Simulation summary

| Compound | Symmetry | Method | Remark | Result | experiment |
|---|---|---|---|---|---|
| GeMnS₃ | Cmcm | DFT-PBEsol | - | crystal density 4.380 g/cm^3; nearest-neighbor distance averaged over all atoms 2.393 Å; unit-cell parameter a 3.230 Å; lattice parameter b 11.15 Å; unit-cell edge length c 9.423 Å; mean distance between the S site and its first-shell neighbors 2.472 Å | - |
| Cu₂Ru | P3̄m1 | DFT-r2SCAN | - | crystal density 10.17 g/cm^3; nearest-neighbor distance averaged over all atoms 2.551 Å; unit-cell parameter a 2.601 Å; unit-cell edge length c 6.363 Å; average distance from the Ru site to its 12 nearest neighbors 2.618 Å | - |
| LuO₆SbZn₂ | C2/m | DFT-r2SCAN | - | crystal density 7.398 g/cm^3; nearest-neighbor distance averaged over all atoms 1.970 Å; unit-cell parameter a 9.400 Å; lattice parameter b 5.709 Å; unit-cell edge length c 5.239 Å; β (conventional cell) 123.3 degrees | - |
| S₂Se₄W₃ | P3m1 | r2SCAN+D3(BJ) | - | crystal density 8.502 g/cm^3; nearest-neighbor distance averaged over all atoms 2.489 Å; unit-cell parameter a 3.253 Å; unit-cell edge length c 19.85 Å; average distance from the W site to its 6 nearest neighbors 2.489 Å | - |
| Co₄Sc₃Si₄ | Immm | DFT-r2SCAN | - | crystal density 5.257 g/cm^3; nearest-neighbor distance averaged over all atoms 2.428 Å; unit-cell parameter a 3.778 Å; lattice parameter b 6.454 Å; unit-cell edge length c 12.51 Å; average distance from the Co site to its 5 nearest neighbors 2.373 Å | - |
| PbOsF6 | R-3m | DFT-PBEsol | - | crystal density 7.778 g/cm^3; nearest-neighbor distance averaged over all atoms 2.037 Å; unit-cell parameter a 7.284 Å; unit-cell edge length c 7.129 Å; average distance from the Pb site to its 12 nearest neighbors 2.739 Å | - |
| spinel CoCr₂O₄ | - | DFT-r2SCAN | not the ground state | crystal density 5.167 g/cm^3; nearest-neighbor distance averaged over all atoms 1.979 Å; unit-cell parameter a 8.356 Å; average distance from the Cr site to its 6 nearest neighbors 2.000 Å | density = 5.14 g/cm³ (cubic), a = 8.332 Å (powder) |
| CdHg₂Te₃ | P3̄m1 | DFT-r2SCAN | - | crystal density 8.782 g/cm^3; nearest-neighbor distance averaged over all atoms 3.030 Å; unit-cell parameter a 4.309 Å; unit-cell edge length c 10.54 Å; average distance from the Cd site to its 6 nearest neighbors 3.025 Å | - |